DFT results

With PW91, we obtain for Hf1 O6 Si1 Zr1 in P3m1, trigonal a mean atomic volume of 10.1 A^3/atom.
Calculations on anti-K2NiF4-type Ca<sub>4</sub>Sb<sub>2</sub>O with DFT-r2SCAN yield a mean atomic volume of 25.7 A^3/atom. Experimentally, it has a volume of 25.53 Å³/atom (diffraction).
With PET-OMAD-S (machine-learned potential), we obtain for TaNbN2 in P-3m1 (-2.4% biaxial strain in the (0001) plane) a mean atomic volume of 10.1 A^3/atom.
Calculations on Hf2ZrTiO8 in Cm (at 4 GPa) with DFT-r2SCAN yield a mean atomic volume of 13.1 A^3/atom.
With DFT-PBEsol, we obtain for Ge1 O8 Si1 Sn2 in Cmm2, orthorhombic (-1.5% biaxial strain in the (010) plane) a mean atomic volume of 10.1 A^3/atom.
Calculations on Al1 Ni1 Ru1 Ti1 in P4mm, tetragonal with PET-OMat-S (machine-learned potential) yield a mean atomic volume of 13.6 A^3/atom.
With DFT-PBEsol, we obtain for Ge5 Si3 Sn2 in I-4m2, tetragonal a mean atomic volume of 23.9 A^3/atom.
Calculations on scheelite CaWO<sub>4</sub> (-3% biaxial strain in the (001) plane) with DFT-PBE yield a mean atomic volume of 13.0 A^3/atom. Measurements on unstrained CaWO4 (I41/a) find a volume of 13.03 Å³/atom (diffraction).
With DFT-PBEsol, we obtain for Au3 Co3 Sn2 in Amm2, orthorhombic (-3% uniaxial strain along [100]) a mean atomic volume of 16.3 A^3/atom.
With DFT-PBE, we obtain for Hf1 Mn2 O9 Sr3 in P4/mmm, tetragonal (remark: not the ground state) a mean atomic volume of 12.4 A^3/atom.
Calculations on N3 Sc2 Y1 in I4/mmm, tetragonal with PET-OMat-S (machine-learned potential) yield a mean atomic volume of 12.7 A^3/atom.
With GFN1-xTB (tight binding), we obtain for Ge3 Sn1 in P-4m2, tetragonal a mean atomic volume of 26.1 A^3/atom.
With PET-OMat-S (machine-learned potential), we obtain for Cd4 Hg2 S1 Se5 in P3m1, trigonal (+0.5% uniaxial strain along [0001]) a mean atomic volume of 29.6 A^3/atom.
Calculations on Hf1 Mo3 N6 W2 in P-3m1, trigonal with DFT-PBEsol yield a mean atomic volume of 10.1 A^3/atom.
Calculations on Ge1 N8 Si4 Sn1 in Pm, monoclinic (-3% biaxial strain in the (001) plane) with GFN1-xTB (tight binding) yield a mean atomic volume of 11.3 A^3/atom.
Calculations on cubic Rb3Bi in Fm-3m (-0.8% uniaxial strain along [110]) with DFT-r2SCAN yield a mean atomic volume of 45.5 A^3/atom.